With DFT (r2SCAN), we obtain for a neutral Nb-on-Ti antisite (site 2 of 2) in Ti2TaNbC4 in R3m (32-atom cell) a density of states N(E) averaged over approximately E$_F$ ± 0.4 eV of 0.291 states/eV per atom.

Calculations on a sheet of 6R-PbI2 in R-3m (2 layers) with r²SCAN+rVV10 yield a CBM depth below vacuum of 3.71 eV.

Calculations on a cubic K$_2$MoCl$_6$(111) slab in Fm-3m (16.8 Å thick film) with DFT-PBEsol (remark: doubtful) yield a magnetic moment per atom of 0.22 Bohr magnetons per atom.

With EAM (force field), we obtain for cubic Ag$_3$Pd in Pm-3m a mean atomic volume of 16.3 Å3/atom.

With DFT (r2SCAN), we obtain for the (010) surface of W2MoGeSi5 in Cm (4.6 Å film) a density of states N(E) averaged over approximately E$_F$ ± 0.2 eV of 0.472 states/eV per atom.

With optB88-vdW, we obtain for 1T-PtSe2 in P-3m1 (under +2.4% of biaxial strain in the (0001) plane) (remark: doubtful) a density of states N(E) averaged over approximately E$_F$ ± 0.4 eV of 0.255 states/eV per atom.

With r²SCAN+D3(BJ), we obtain for monoclinic PtPdTe$_2$S$_2$ in Pm (remark: doubtful: the cell's symmetry or starting geometry may have kept it from a lower structure) an a-axis lattice constant of 4.851 angstrom, a cell length b of 3.813 angstrom and a c-axis lattice parameter of 6.660 angstrom.

Calculations on tetragonal CsK$_3$Li$_2$La$_2$Cl$_{12}$ in P-4m2 with DFT-PBE yield a volumetric mass density of 2.628 g cm⁻³, a mean distance to the closest neighbouring atom of 2.833 angstrom, an a-axis lattice constant of 7.562 angstrom, a c-axis lattice parameter of 10.69 angstrom, an average bond length from Cs to its 12 closest atoms of 3.811 angstrom and an average bond length from K to its 12 closest atoms of 3.772 angstrom.

Calculations on Al4AsSb3 in P-43m with DFT (r2SCAN) (remark: doubtful: it includes the strain energy of another functional's geometry) yield an enthalpy of formation of -0.34 eV per atom.

With DFT-PBE, we obtain for O-site N (NO) (next to 2 Ge and 1 W) in orthorhombic WGe$_2$SiO$_8$ in Immm (6.25% N doping) an a-axis lattice constant of 5.909 angstrom, a cell length b of 6.318 angstrom, a c-axis lattice parameter of 6.385 angstrom, an average distance from the impurity site to the 3 nearest atoms of 1.890 angstrom and a relative variation of the volume per atom of -0.057 %.

With vdW-DF-C09, we obtain for the (100) surface of NiSi in Pmmn (10.4 Å film) a density of states N(E) averaged over approximately E$_F$ ± 0.2 eV of 0.353 states/eV per atom.

With HSE06@PBE, we obtain for a sheet of WS2 in P63/mmc (5 layers) a calculated lowest direct bandgap of 2.374 eV. As measured, bulk WS2 (P63/mmc) has a smallest direct gap of 1.98 eV (300 K, A exciton transition energy, exciton binding not added).

Calculations on tetragonal Ni$_2$Cu$_2$AlIn$_3$ in I4mm with SevenNet-0 (machine-learned potential) yield an enthalpy of formation of -0.13 eV per atom.

With rev-vdW-DF2, we obtain for a two-dimensional (2D) nanosheet of rhombohedral ordered Zn$_{0.75}$Cd$_{0.25}$Cl$_2$ in R-3m (1L) a CBM depth below vacuum of 3.78 eV.

Calculations on the (11-20) surface of CoPtCu in P3m1 (5.3 Å film) with DFT-PBEsol yield a surface energy per unit area of 2.20 J m-2.

Calculations on CoNiTi2O6 in R3 with DFT (r2SCAN) (remark: not the ground state) yield an electron effective mass m* of 2.70 m_e.

Calculations on a neutral Sc monovacancy (VSc) in half-Heusler ScNiSb (cell size N$_{atoms}$ = 24) with DFT (r2SCAN) yield a calculated max. energy gap near E$_F$ of 0.393 eV and a calculated electronic gap between occupied and empty levels of 0.000 eV. Experimentally, undoped ScNiSb (F-43m) has a band gap of 0.38 eV (Arrhenius fit of resistivity).

Calculations on a neutral Nb monovacancy (VNb) in rhombohedral TiNbC$_2$ in R-3m (relative to the pure elements, supercell of 28 atoms) with DFT (r2SCAN) (remark: doubtful: it includes the strain energy of another functional's geometry) yield a defect formation enthalpy ΔH$_f$ of 6.10 eV.

Calculations on a (001) film of Y2Al3As2 (about 14 Å thick (on the ordered crystal's own axes), with Bi for the outermost As) with PW91 yield an electron work function of 3.82 eV.

With DFT (LDA), we obtain for tetragonal AgPt in P4/mmm (remark: doubtful: the cell and its end members may not have kept one structure) a mixing energy relative to Pt and Ag in the Fm-3m structure of 62.97 meV atom⁻¹.

With DFT-PBE, we obtain for a cubic ordered K$_{0.5}$Rb$_{0.5}$Au(110) slab in Fm-3m (11.6 Å thick film) a CBM depth below vacuum of 2.73 eV.

Calculations on orthorhombic Nb$_4$ZnAg$_2$Al$_6$Si$_3$ in Pmm2 with PW91 yield a calculated band-gap energy of 0.00 eV.

Calculations on a rhombohedral ordered FeTe$_{0.5}$Se$_{0.5}$(11-20) slab in R-3m (3.6 Å thick film) with RPBE (remark: doubtful) yield a density of states N(E) averaged over approximately E$_F$ ± 0.2 eV of 0.937 states/eV per atom.

Calculations on the (100) surface of TiSi in Cmmm (3.6 Å film) with DFT-PBE (remark: doubtful) yield a density of states N(E) averaged over approximately E$_F$ ± 0.2 eV of 0.836 states/eV per atom.

With DFT-PBEsol, we obtain for GaAs a bulk modulus B$_0$ of 71 GPa. As measured, it has a bulk modulus of 75.4 GPa (single crystal, 298 K, from single-crystal elastic constants).

Calculations on an orthorhombic Al$_3$As$_2$Sb(100) slab in Imm2 (4.1 Å thick film) with hybrid DFT (HSE06) yield a calculated lowest direct bandgap of 2.572 eV.

With DFT (LDA), we obtain for Pt-site Au (AuPt) in orthorhombic PtSi in Pnma (site fraction 1/16) a density of states N(E) averaged over approximately E$_F$ ± 0.4 eV of 0.255 states/eV per atom.

With DFT-PBEsol, we obtain for a tetragonal YInN$_2$(001) slab in I4$_1$/amd (7.0 Å thick film) an electron work function of 3.97 eV.

Calculations on a (10-10)-oriented film of SnCu (film thickness ~7 Å) with RPBE yield an electron work function of 4.05 eV.

Calculations on a fluorite-type NiSi$_2$(111) slab (15.7 Å thick film) with DFT-PBE yield a surface energy per unit area of 1.01 J m-2.

With MACE-MPA-0 (machine-learned potential), we obtain for trigonal PtNiAl$_3$ in P3m1 a lowest zone-center optical phonon frequency (negative if imaginary) of 131.1 cm-1.

With DFT-PBEsol, we obtain for the (111) surface of Co in Fd-3m (9.4 Å film) a density of states N(E) averaged over approximately E$_F$ ± 0.2 eV of 1.172 states/eV per atom, a spin polarisation in the vicinity of the Fermi level of -66.57 % and a highest spin magnetic moment among all atomic sites of 1.848 μ_B.